calcium titanium manganese oxide Ca2TiMnO6 [P4/mmm, No. 123]; GGA-PBE (remark: not the ground state); largest local magnetic moment (spin contribution) 2.334 Bohr magnetons
Li2TaNbO6 [R3]; HSE; computed band gap 4.9 eV
In3Al3PAs5 [P3m1, No. 156], biaxial ε_∥ = +3%, (0001) plane; LDA; electron effective mass m* 0.04 m₀
FeCo intermetallic [Pm-3m, No. 221], at the lattice parameters of FePd; GGA-PBE (remark: doubtful); average DOS within approximately ±0.2 eV of the Fermi level 0.562 states/eV per atom; spin polarization P close to the Fermi level -43.66 %
niobium disulfide (NbS2), isolated sheet; r²SCAN; min. optical phonon freq. at Γ (imag. as negative) 189.7 cm⁻¹
cesium mercury arsenide CsHg4As3 [P4/mmm, No. 123]; revPBE; θ_D^el 107.7 K
CuAgTa2O6 [R32]; GGA-PBEsol; computed direct band gap 0.797 eV
GeBiSbS4 [R3m]; rVV10 (remark: without LO-TO splitting); ω_max(Γ) 270 cm⁻¹
Si2CN4 [Aea2, No. 41], biaxial ε_∥ = +2.4%, (001) plane; GGA-PBE; lattice constant a 5.661 Å; b-axis lattice constant 14.34 Å; c lattice constant 4.832 Å; mass per unit volume 2.103 g/cm³; mean distance to the closest neighbouring atom 1.516 Å; shortest center-to-vertex distance in the C coordination polyhedron 1.222 Å [experiment: Si2CN4 (Aea2): a = 5.44, b = 13.58, c = 4.81 Å (powder, diffraction, on the paper's own axes)]
indium aluminum nitride In3AlN4 [Cmmm, No. 65]; GGA-PBE (remark: doubtful: the gap is so narrow that the bands may be inverted); reciprocal of the direction-averaged inverse hole effective mass 0.455 m₀
Fe2Mn intermetallic [I4/mmm, No. 139], [110] axis strained uniaxially by -1.5%; MEAM (force field); E_strain 0.326 meV atom⁻¹; uniaxial stress (tension positive) -0.528 GPa
calcium bismuth oxide Ca4Bi2O [I4/mmm, No. 139]; LAK; average volume per atom 27 Å^3/atom